crystal & symmetry & system & theory & remark & energy of formation [eV per atom] & experiment \\
\hline
CsH$_{2}$AsO$_{4}$ & P2$_{1}$/m & - & MACE-MPA-0 (machine-learned potential) & - & -1.53 & - \\
ZnCr$_{2}$Te$_{4}$ & Fd-3m & - & DFT-PBE & - & -0.27 & - \\
Ba$_{2}$SnTiO$_{6}$ & Pmm2 & - & revPBE & - & -2.53 & - \\
HfO$_{2}$ & P4$_{2}$/nmc & - & DFT (LDA) & - & -4.12 & HfO2 (P21/c): formation enthalpy -1145 kJ/mol (298 K, Barin thermochemical tables) \\
Ru2GeSi & P4/mmm & - & DFT-PBE & - & -0.40 & - \\
TiSi & Fm-3m & - & PET-OMat-S (machine-learned potential) & - & -0.44 & TiSi (orthorhombic, Pnma): formation enthalpy -39.2 kcal/mol \\
ordered Mg$_{0.5}$Zn$_{0.5}$Te & P-4m2 & - & PBE+D3(BJ) & - & -0.57 & - \\
CoAgCu4 & Pm & - & DFT-PBEsol & - & 0.16 & - \\
V$_{2}$WTa & Fm-3m & - & vdW-DF & - & -0.02 & - \\
ZrBrCl & P4/nmm & - & PET-OMat-S (machine-learned potential) & - & -1.09 & - \\
CoCu$_{5}$Sn$_{6}$ & P-3m1 & - & PET-OMat-S (machine-learned potential) & - & -0.02 & - \\
LiAuO & I4/mmm & - & MACE-MPA-0+D3(BJ) (machine-learned potential) & - & -1.08 & - \\
SnCO$_{4}$ & C2/m & - & PW91 & doubtful: it includes the strain energy of another functional's geometry & -1.10 & - \\
HfZr2NbSi4 & Pmm2 & - & DFT-PBEsol & - & -0.55 & - \\
ordered Ta$_{0.5}$Nb$_{0.5}$P & Imm2 & Imm2 order with 17% unlike pairs & optB88-vdW & doubtful: it includes the strain energy of another functional's geometry & -0.95 & - \\
MgPt & Pm-3m & - & PET-OMat-S (machine-learned potential) & - & -0.83 & MgPt (P213): formation enthalpy -157 kJ/mol (give or take 0.022, at 298 K, by solution calorimetry) \\
ZrV$_{6}$Sb$_{6}$ & P6/mmm & - & DFT-PBE & - & -0.20 & - \\
Na2NbSbO6 & R-3 & - & SevenNet-0 (machine-learned potential) & - & -2.03 & - \\
MoSi2-type AlAu$_{2}$ & I4/mmm & - & revPBE & - & -0.31 & AlAu2 (γ): formation enthalpy -104.7 kJ/mol, or -0.3617 eV/atom \\
NaAuB$_{2}$Te$_{4}$ & I422 & - & DFT-PBEsol & - & 0.16 & - \\
AgCoP2O7 & P21 & - & PBE+U & - & -2.06 & - \\
NbWO$_{5}$ & I4mm & - & DFT-PBE & doubtful: it includes the strain energy of another functional's geometry & -2.23 & - \\
NbWSe4 & - & sheet & SevenNet-l3i5 (machine-learned potential) & - & -0.70 & - \\
TiCrSn & Pnma & - & DFT-PBE & - & 0.00 & - \\
NbCrAlC & P63mc & - & DFT-r2SCAN & - & -0.29 & - \\
YScTa$_{2}$O$_{8}$ & Cm & - & SevenNet-0 (machine-learned potential) & - & -3.18 & - \\
Sn$_{4}$PbGeS$_{6}$ & C2/m & - & rSCAN & doubtful: it includes the strain energy of another functional's geometry & -0.40 & - \\
Pt2SSe3 & P-1 & - & PBE+D3(BJ) & - & -0.39 & - \\
RuIr & Cmmm & - & DFT-PBEsol & - & 0.47 & - \\
W$_{4}$CS & I-4m2 & - & LAK & doubtful: it includes the strain energy of another functional's geometry & 0.60 & - \\
ScBiFe2O6 & R3 & spins ferromagnetic & AM05 & doubtful: it includes the strain energy of another functional's geometry & -1.69 & - \\
1T-TiTe2 & P-3m1 & - & optB88-vdW & - & -0.73 & formation enthalpy -0.736 eV/atom \\